ErCo(CN)6·4H2O (Cmcm): calculated and measured properties

Volume. Calculations give 11.46 Å³/atom with r2SCAN+rVV10. Experiment gives 11.91 Å³/atom (225 K, diffraction) and 11.89 Å³/atom (150 K, diffraction).